Calculated properties

Calculations on ordered LiI₀.₂₅Br₀.₇₅ in No. 221 with DFT (LDA) (remark: doubtful) yield an electron effective mass of 0.33 m0.
Calculations on Sr3SnTe4 in Pm-3m with DFT-r2SCAN yield an electron effective mass of 0.13 m0.
With rev-vdW-DF2, we obtain for NaTaN₂ in No. 166 (-1.6% biaxial strain parallel to (112̄0)) (remark: doubtful) an electron effective mass of 0.60 m0.
Calculations on ordered AlP₀.₅Sb₀.₅ in No. 156 (at 0.5 gigapascals) with DFT-PBEsol (remark: doubtful: the gap is so narrow that the bands may be inverted) yield an electron effective mass of 0.16 m0.
Experimentally, unstrained BP (zincblende, F-43m) has an electron mass of 0.67 m_e (300 K). Calculations on c-boron phosphide (ε_biax = +2.4% in the (001) plane, all other strains zero) with WC yield an electron effective mass of 0.30 m0.
With rev-vdW-DF2, we obtain for K4Mg4Sb3P in I4mm an electron effective mass of 0.15 m0.
With vdW-DF, we obtain for antifluorite Na2Se in Fm-3m (at 1 GPa) an electron effective mass of 0.26 m0.
When unstrained ZnS (F-43m) is measured, the electron mass is 0.2 m_e (infrared cyclotron resonance in pulsed fields). Calculations on sphalerite (zinc sulfide) (ε_[110] = +2%, uniaxial) with DFT-r2SCAN yield an electron effective mass of 0.19 m0.
With DFT (LDA), we obtain for AlBN2 in R3m an electron effective mass of 0.40 m0.
Calculations on alpha-lithium oxide with DFT (LDA) yield an electron effective mass of 0.50 m0.
With DFT-r2SCAN, we obtain for CaZn₂P₂ in No. 164 an electron effective mass of 0.33 m0.
Calculations on layered LiRhO₂ with DFT-PBEsol yield an electron effective mass of 1.06 m0.
Calculations on ordered KBr₀.₇₅Cl₀.₂₅ in No. 221 with DFT-PBEsol yield an electron effective mass of 0.39 m0.
With DFT-PBEsol, we obtain for TiSiC2 in P-4m2 an electron effective mass of 0.50 m0.
Calculations on cesium auride in No. 221 with DFT-PBE yield an electron effective mass of 0.23 m0.
Calculations on Ca3NSb in Pm-3m (-3% biaxial strain in the (111) plane, other dimensions held) with DFT-PBE (remark: doubtful: the gap is so narrow that the bands may be inverted) yield an electron effective mass of 0.11 m0.
With GFN1-xTB (tight binding), we obtain for ordered Ge₀.₅Si₀.₅C in No. 160 (+1.6% biaxial strain parallel to (0001)) an electron effective mass of 0.35 m0.
Calculations on ordered YSc₀.₅Ga₀.₅N₂ in No. 166 with DFT-PBEsol yield an electron effective mass of 0.30 m0.
With DFT-PBEsol, we obtain for Al2PAs in P3m1 (-2.4% biaxial strain in the (11-20) plane) an electron effective mass of 0.32 m0.
Calculations on ordered CdTe₀.₅S₀.₅ in No. 8 with GLLB-SC yield an electron effective mass of 0.12 m0.
With GLLB-SC, we obtain for akimotoite (MgSiO3) in R-3 (at 3 GPa) an electron effective mass of 0.45 m0.
Calculations on half-Heusler HfPtGe in F-43m (+1.6% uniaxial strain along [001]) with DFT-PBE (remark: doubtful) yield an electron effective mass of 1.05 m0.
With DFT (LDA), we obtain for ordered NaMg₀.₂₅Zn₀.₇₅As in No. 121 an electron effective mass of 0.06 m0.
With DFT-PBEsol, we obtain for antifluorite lithium selenide (at 4 gigapascals) an electron effective mass of 0.35 m0.
Calculations on wurtzite AlN in P63mc (+0.5% biaxial strain in the (10-10) plane) with DFT-PBEsol yield an electron effective mass of 0.29 m0.
Calculations on GaB₂N₂P in No. 156 (in the unit cell of AlB₂N₂P) with DFT-PBE yield an electron effective mass of 0.42 m0.
With PW91, we obtain for ordered Sc₀.₅In₀.₅N in No. 166 an electron effective mass of 0.72 m0.
Calculations on B₃PAsSb in No. 44 with PBEsol+D3 yield an electron effective mass of 0.33 m0.
Calculations on B₂AsSb in No. 160 (ε_[0001] = +3%, uniaxial) with PBE+D3 yield an electron effective mass of 0.31 m0.
Calculations on hexagonal lanthanum oxysulfide (at 16 gigapascals) with LDA (VWN) (remark: doubtful) yield an electron effective mass of 0.90 m0.
As measured, ZnTe (F-43m) at ambient pressure has an electron mass of 0.13 m_e. With DFT-PBEsol, we obtain for wurtzite zinc telluride (at 1.5 gigapascals) an electron effective mass of 0.09 m0.
Calculations on cubic BAs in F-43m (+3% biaxial strain in the (001) plane) with SCAN yield an electron effective mass of 0.30 m0.